Simulation summary

According to HSE, arsenic replacing bismuth (site 3 of 3) in triclinic Bi3Sb3SeTe8 in #1 (1 in every 6 substituted) has a computed width of the largest electronic gap close to E_F of 0.379 eV and a computed electronic gap between occupied and empty levels of 0.379 eV. Measurements on W0.5Mo0.5Se2 (monolayer, P63/mmc) find an optical gap of 1.57 eV (monolayer, 300 K, photoluminescence). At the GFN1-xTB (tight binding) level, orthorhombic ordered W0.5Mo0.5Se2 in #59 (remark: doubtful: it relaxed to a cell whose proportions differ from the given one's by over 8%) shows a computed width of the largest electronic gap close to E_F of 1.263 eV and a computed electronic gap between occupied and empty levels of 1.263 eV. Measurements on Hf0.5Ti0.5O2 (orthorhombic, Pbcn) find an optical gap of 3.42 eV (film, annealed, indirect allowed transition, XPS Hf:Ti 0.38:0.62, optical absorption). At the HSE level, a neutral titanium-site vacancy in orthorhombic ordered Hf0.5Ti0.5O2 in #18 (supercell size: 24 atoms) shows a computed width of the largest electronic gap close to E_F of 1.953 eV, a computed electronic gap between occupied and empty levels of 0.472 eV, a total magnetization of the cell of 4 μB and a largest local spin magnetic moment μ_spin of 0.705 μB. As measured, SnSSe (alloy, P-3m1) has a band gap of 1.59 eV (nanostructure, diffuse reflectance). According to HSE, SnSSe in P-3m1 has a computed width of the largest electronic gap close to E_F of 1.487 eV and a computed electronic gap between occupied and empty levels of 1.487 eV.